Task: estimate the PBE0 result for L12-ordered IrMn3.
Answer: net magnetic moment μ 1.03 Bohr magnetons per atom

Q: What does PBE+D3 give for trigonal bismuth telluroiodide in P3m1, #156?
A: The formation energy from the elements is -0.35 eV per atom.
In the lab, BiTeI (P3m1) shows a formation enthalpy of -82.58 kJ/mol (298 K, EMF data of Aliev and Babanly 2008).

Q: What does B3LYP give for tetragonal manganese germanium diphosphide in I-42d, #122?
A: The calculated Eg^dir is 2.70 eV.

Q: What does r2SCAN0 give for orthorhombic thorium sesquisulfide in Pnma, #62?
A: The formation energy from the elements is -2.36 eV per atom.
Experimentally, Th2S3 (Pnma) has a formation enthalpy of -262 kcal/mol (298 K).

Task: estimate the DD-r2SCANH with spin-orbit coupling result for NbI5 in P-1 (on the r2SCAN+rVV10 structure).
Answer: calculated Eg^dir 1.27 eV

Q: What does B3LYP give for Sn2Ta2O7 in Fd-3m (on the r2SCAN structure)?
A: The calculated Eg^dir is 2.91 eV.

Q: What does BEEF-vdW give for Na2Ta4O11 in R-3c?
A: The formation energy from the elements is -2.74 eV per atom.

Q: What does r2SCAN0 give for A15 vanadium-gallium in Pm-3n, #223?
A: The Debye temperature TD is 494 K.
As measured, V3Ga (Pm-3n) has a Debye temperature of 310 K (0 K, calorimetric, argon-quenched from 1250 °C).

Task: estimate the r2SCAN+rVV10 result for PdGa in P213.
Answer: cohesive energy E_coh 4.41 eV per atom

Task: estimate the LAK result for L12 Rh3Zr.
Answer: unit-cell parameter a 3.995 Å
Measurements on it find a = 3.92 Å (diffraction).

Task: estimate the r2SCAN+D3 result for β-silver molybdate (remark: D3 may have made this false; without LO-TO splitting).
Answer: highest phonon wavenumber at q = 0 (without LO–TO splitting) 869 cm^-1
In the lab, it shows a highest zone-centre phonon of 873 cm⁻¹ (powder, micro-Raman).

Q: What does DFT-LDA give for tetragonal triuranium silicide?
A: The unit-cell parameter a is 5.871 Å and the c is 8.388 Å.
Experimentally, it has a = 6.029, c = 8.696 Å (tI16).

Task: estimate the HSE06+D3 result for trigonal Mg2EuSb2 in P-3m1, #164.
Answer: atomic volume 28.0 Å³/atom
Experiment gives it a volume of 29.49 Å³/atom (diffraction).

Task: estimate the MS2 result for Cu3SbSe3 in Pnma.
Answer: atomic volume 20.1 Å³/atom
Experiment gives it a volume of 20.70 Å³/atom (diffraction).

Task: estimate the DD-r2SCANH with spin-orbit coupling result for Cs2Hg3S4 in Ibam (on the r2SCAN+rVV10 structure).
Answer: calculated band gap 3.51 eV
Experiment gives it a band gap of 2.81 eV (direct).

Task: estimate the r2SCANh result for cubic perovskite thallium manganese chloride.
Answer: Mn spin moment 4.44 μB
Experiment gives TlMnCl3 (phase not stated) an ordered moment of 4.7 μB (for Mn, 4.2 K, neutron diffraction).

Task: estimate the vdW-DF-cx result for PrRu4P12 in Im-3.
Answer: bulk modulus B0 174 GPa
When it is measured, the bulk modulus is 207 GPa (filled skutterudite).

Q: What does revPBE+D3 give for rhombohedral Ir3La in R-3m, #166?
A: The net magnetic moment μ is 0.00 Bohr magnetons per atom.

Q: What does revPBE+D3 give for orthorhombic HgBaS2 in Pmc21, #26?
A: The formation energy from the elements is -1.26 eV per atom.

Q: What does HSE give for K2Zn(CN)4 in Fd-3m?
A: The calculated Eg^dir is 7.94 eV.

Task: estimate the HSE06+D3 result for monoclinic Li6Rb5B11O22 in C2, #5.
Answer: atomic volume 12.0 Å³/atom
In experiments on it, the volume is 12.34 Å³/atom (153 K, diffraction).

Q: What does RPBE give for Ti2AlN in P63/mmc?
A: The atomic volume is 13.5 Å³/atom.

Q: What does GGA-PBE give for AlB2-type CrB2 in P6/mmm (remark: in its own antiferromagnetic order)?
A: The net magnetic moment μ is 0.00 Bohr magnetons per atom.

Task: estimate the r2SCAN0 result for Th3P4-type La3Se4.
Answer: atomic volume 26.8 Å³/atom
In the lab, it shows a volume of 26.56 Å³/atom (diffraction).

Q: What does HSE06+D3 give for cubic Pd3Lu in Pm-3m, #221?
A: The formation energy from the elements is -1.08 eV per atom.

Q: What does PBE+D3 give for monoclinic V2NaO4 in C2/c, #15 (remark: in its own antiferromagnetic order)?
A: The net magnetic moment μ is 0.00 Bohr magnetons per atom.

Q: What does r2SCAN+rVV10, corrected for spin-orbit coupling give for monoclinic gold(III) chloride in P21/c, #14?
A: The calculated band gap is 1.38 eV.

Task: estimate the revPBE+D3 result for orthorhombic LaFeO3 in Pnma.
Answer: unit-cell parameter a 5.613 Å, b 7.854 Å and c 5.536 Å
In experiments on LaFeO3 (Pnma), a = 3.92 Å (perovskite, on the paper's own axes).

Q: What does LAK give for kesterite CZTS?
A: The formation energy from the elements is -0.63 eV per atom.
Measurements on it find a formation enthalpy of -467.6 kJ/mol.

Task: estimate the HSE06, corrected for spin-orbit coupling result for L10 IrNb.
Answer: formation energy from the elements -0.65 eV per atom

Task: estimate the TASK result for Mg2Si in Fm-3m (on the r2SCAN structure).
Answer: calculated band gap 0.78 eV
Experiment gives Mg2Si (Fm-3m) a band gap of 0.77 eV (extrapolated to 0 K).

Task: estimate the vdW-DF2 result for orthorhombic nickel niobate in Pbcn, #60.
Answer: Ni spin moment 1.56 μB